[Boltzmann equation in r2SCAN] WTa2Dy2CaN6 (Pnma) (remark: without scattering by electrons; metallic, and in good metals electrons carry most of the heat; the lattice part leaves out scattering by electrons, so may be too high): ratio of maximum to minimum directional lattice thermal conductivity at 300 K from the Boltzmann transport equation with the r2SCAN functional = 1.86, 300 K lattice thermal conductivity (LTC) in the lowest-κ direction from r2SCAN Boltzmann transport calculations = 5.88 W/mK, average κL (r2SCAN, 300 K) = 7.9 W/mK
[Boltzmann equation in r2SCAN] sederholmite (nickel selenide) (remark: without scattering by spins): ratio of maximum to minimum directional lattice thermal conductivity at 300 K from the Boltzmann transport equation with the r2SCAN functional = 1.03, 300 K lattice thermal conductivity (LTC) in the lowest-κ direction from r2SCAN Boltzmann transport calculations = 5.38 W/mK, average κL (r2SCAN, 300 K) = 5.5 W/mK
[Boltzmann equation in r2SCAN] HfSiO4 (hafnium silicate) (I4_1/amd): ratio of maximum to minimum directional lattice thermal conductivity at 300 K from the Boltzmann transport equation with the r2SCAN functional = 1.15, 300 K lattice thermal conductivity (LTC) in the lowest-κ direction from r2SCAN Boltzmann transport calculations = 19.34 W/mK, mean relative phonon linewidth at 300 K (r2SCAN) = 1.0 %, lattice thermal conductivity (κxx + κyy + κzz)/3 at 300 K (r2SCAN, BTE) = 20.31 W/mK; vs measured: thermal conductivity = 13.3 W/(m K) (polycrystal, 97.6% dense, 303 K, laser flash and hot disk)
[Boltzmann equation in r2SCAN+rVV10] ZnCoS2 (P-4m2) (remark: without scattering by spins): ratio of maximum to minimum directional lattice thermal conductivity at 300 K from the Boltzmann transport equation with the r2SCAN functional = 1.13, 300 K lattice thermal conductivity (LTC) in the lowest-κ direction from r2SCAN Boltzmann transport calculations = 32.87 W/mK, mean phonon thermal conductivity κph at 300 K calculated using r2SCAN with van der Waals corrections = 35.7 W/mK
[Boltzmann equation in r2SCAN] AlFeN2 (Pna2_1) (remark: without scattering by spins): ratio of maximum to minimum directional lattice thermal conductivity at 300 K from the Boltzmann transport equation with the r2SCAN functional = 1.06, 300 K lattice thermal conductivity (LTC) in the lowest-κ direction from r2SCAN Boltzmann transport calculations = 93.55 W/mK, lattice thermal conductivity (κxx + κyy + κzz)/3 at 300 K (r2SCAN, BTE) = 96.96 W/mK
[Boltzmann equation in r2SCAN+rVV10] AlGaIn2SiTe4 (P1): ratio of maximum to minimum directional lattice thermal conductivity at 300 K from the Boltzmann transport equation with the r2SCAN functional = 1.14, 300 K lattice thermal conductivity (LTC) in the lowest-κ direction from r2SCAN Boltzmann transport calculations = 4.02 W/mK, lattice thermal conductivity (κxx + κyy + κzz)/3 at 300 K (r2SCAN, BTE) = 4.27 W/mK
[Boltzmann equation in r2SCAN] GdSiBO5 (P3_1) (remark: without scattering by spins): ratio of maximum to minimum directional lattice thermal conductivity at 300 K from the Boltzmann transport equation with the r2SCAN functional = 1.64, 300 K lattice thermal conductivity (LTC) in the lowest-κ direction from r2SCAN Boltzmann transport calculations = 3.13 W/mK, average κL (r2SCAN, 300 K) = 3.8 W/mK
[Boltzmann equation in r2SCAN] CoBe3S4 (P3m1) (remark: without scattering by spins): ratio of maximum to minimum directional lattice thermal conductivity at 300 K from the Boltzmann transport equation with the r2SCAN functional = 3.12, minimum over directions of the r2SCAN lattice thermal conductivity (LTC) at 300 K = 15.9 W/mK, lattice thermal conductivity (κxx + κyy + κzz)/3 at 300 K (r2SCAN, BTE) = 38.38 W/mK
[Boltzmann equation in r2SCAN] BiGd3O3 (C2/m) (remark: without scattering by spins): ratio of maximum to minimum directional lattice thermal conductivity at 300 K from the Boltzmann transport equation with the r2SCAN functional = 2.03, 300 K lattice thermal conductivity (LTC) in the lowest-κ direction from r2SCAN Boltzmann transport calculations = 1.74 W/mK, lattice thermal conductivity (κxx + κyy + κzz)/3 at 300 K (r2SCAN, BTE) = 2.49 W/mK
[Boltzmann equation in r2SCAN+rVV10] Pt2SiS6 (Pnnm) (remark: without scattering by electrons; metallic, and in good metals electrons carry most of the heat; the lattice part leaves out scattering by electrons, so may be too high): ratio of maximum to minimum directional lattice thermal conductivity at 300 K from the Boltzmann transport equation with the r2SCAN functional = 1.67, 300 K lattice thermal conductivity (LTC) in the lowest-κ direction from r2SCAN Boltzmann transport calculations = 3.31 W/mK, mean phonon thermal conductivity κph at 300 K calculated using r2SCAN with van der Waals corrections = 4.1 W/mK
[Boltzmann equation in r2SCAN+rVV10] MnTe (manganese telluride) (F-43m) (remark: without scattering by spins): ratio of maximum to minimum directional lattice thermal conductivity at 300 K from the Boltzmann transport equation with the r2SCAN functional = 1.00, 300 K lattice thermal conductivity (LTC) in the lowest-κ direction from r2SCAN Boltzmann transport calculations = 9.37 W/mK, mean phonon thermal conductivity κph at 300 K calculated using r2SCAN with van der Waals corrections = 9.37 W/mK; vs measured: MnTe (P63/mmc): thermal conductivity = 0.013 W/(cm K) (298 K, stoichiometric)
[Boltzmann equation in r2SCAN] ZnGdPO (R-3m): ratio of maximum to minimum directional lattice thermal conductivity at 300 K from the Boltzmann transport equation with the r2SCAN functional = 1.97, mean relative phonon linewidth at 300 K (r2SCAN) = 1.8 %